| Compound | Space group | System | Method | Remark | ω<sub>max</sub>(Γ) [cm^-1] | measured |
|---|---|---|---|---|---|---|
| In2Ga2NSb3 | P3m1 | on the lattice of In2Al2NSb3 | DFT (r2SCAN) | without LO-TO splitting | 504 | - |
| TiRu<sub>2</sub>In | Fm-3m | - | DFT (LDA) | without LO-TO splitting | 220 | - |
| GeSi5C2 | R3m | - | PET-MAD-S 1.6 (machine-learned potential) | without LO-TO splitting | 811 | - |
| Ba<sub>2</sub>CaMoO<sub>6</sub> | C2/m | - | HISS | without LO-TO splitting | 856 | Ba2CaMoO6 (Fm-3m): highest zone-centre phonon = 802 cm⁻¹ (powder, Raman) |
| Sn₅SSeTe₃ | Cm | cell parameters taken from Ge₅SSeTe₃ | DFT-PBEsol | without LO-TO splitting | 235 | - |
| Cd<sub>2</sub>Zn<sub>6</sub>S<sub>5</sub>Se<sub>3</sub> | P3m1 | - | DFT-PBEsol | without LO-TO splitting | 335 | - |
| CsRbLiRhBr<sub>6</sub> | P3m1 | - | DFT-PBEsol | without LO-TO splitting | 290 | - |
| Hf<sub>2</sub>TiVN | P4/mmm | - | DFT-PBEsol | without LO-TO splitting | 667 | - |
| Sc<sub>3</sub>CoAl<sub>3</sub>Sn<sub>2</sub> | P-62m | - | DFT-PBEsol | without LO-TO splitting | 373 | - |
| Rb<sub>2</sub>PdF<sub>6</sub> | P-3m1 | 5 GPa | r2SCAN+D3(BJ) | without LO-TO splitting | 610 | - |
| ScInS<sub>2</sub> | P6<sub>3</sub>/mmc | -1.5% equibiaxial strain in (0001) | PBEsol+D3(BJ)-ATM | without LO-TO splitting | 383 | - |
| Ta2Nb2CN | P3m1 | -1% biaxial strain in the (0001) plane | DFT (r2SCAN) | without LO-TO splitting | 647 | - |
| Pb<sub>2</sub>AlNbO<sub>6</sub> | Pmm2 | - | MACE-MPA-0 (machine-learned potential) | without LO-TO splitting | 651 | - |
| Mg<sub>2</sub>CuAlSe<sub>4</sub> | I-42m | - | DFT-PBEsol | without LO-TO splitting | 343 | - |
| barium metaniobate (BaNb<sub>2</sub>O<sub>6</sub>) | C2/m | [001] axis strained uniaxially by -0.8% | HISS+SOC | without LO-TO splitting | 903 | - |
| Fe<sub>2</sub>Sb<sub>2</sub>O<sub>7</sub> | C2/m | at the lattice parameters of Fe<sub>2</sub>As<sub>2</sub>O<sub>7</sub> | DFT-PBEsol | without LO-TO splitting | 978 | - |
| HfZrSe2Te2 | C2/m | -2.4% biaxial strain in the (100) plane | r2SCAN+D3(BJ) | without LO-TO splitting | 241 | - |
| LaCN<sub>2</sub>Br | P2<sub>1</sub>/m | - | DFT (r2SCAN) | without LO-TO splitting | 2044 | - |
| Fr<sub>3</sub>CsPt<sub>2</sub>H<sub>4</sub> | Amm2 | +1.5% equibiaxial strain in (100) | hybrid DFT (HSE06) | without LO-TO splitting | 1941 | - |
| SrCaAuP | F-43m | - | DFT-PBEsol | without LO-TO splitting | 166 | - |
| LuSbI6 | C2 | - | rVV10 | without LO-TO splitting | 152 | - |
| BaBi | P-62m | - | PET-OMat-S (machine-learned potential) | without LO-TO splitting | 99 | - |
| ZnSnBi2 | R3m | - | DFT-PBEsol | without LO-TO splitting | 181 | - |
| Sb<sub>2</sub>S<sub>2</sub>Se | R-3m | 3 GPa | rVV10 | without LO-TO splitting | 273 | - |
| Ga<sub>3</sub>BSb<sub>4</sub> | P-4m2 | - | DFT-PBEsol | without LO-TO splitting | 475 | - |
| Zr<sub>3</sub>VN<sub>4</sub> | Pmm2 | - | DFT-PBEsol | without LO-TO splitting | 687 | - |
| BaSrIn<sub>4</sub>S<sub>4</sub>Se<sub>4</sub> | C222 | 4 GPa | DFT-PBEsol | without LO-TO splitting | 356 | - |
| Ruddlesden-Popper Sr2TiO4 | I4/mmm | +0.5% biaxial strain in the (110) plane | DFT-PBEsol | without LO-TO splitting | 550 | unstrained Sr2TiO4 (I4/mmm): highest zone-centre phonon = 578 cm⁻¹ (powder, Raman) |
| BeMg<sub>3</sub>STe<sub>3</sub> | R3m | - | DFT (LDA) | without LO-TO splitting | 449 | - |
| Na₃AuTe₂ | R3̄c, rhombohedral | - | DFT-PBEsol | without LO-TO splitting | 200 | - |
| Ga<sub>4</sub>AlP<sub>2</sub>As<sub>3</sub> | R3m | +3% biaxial strain in (0001), no Poisson relaxation | DFT (r2SCAN) | without LO-TO splitting | 392 | - |
| Ga<sub>3</sub>Al<sub>3</sub>P<sub>4</sub>As<sub>2</sub> | Pmm2 | - | DFT (r2SCAN) | without LO-TO splitting | 451 | - |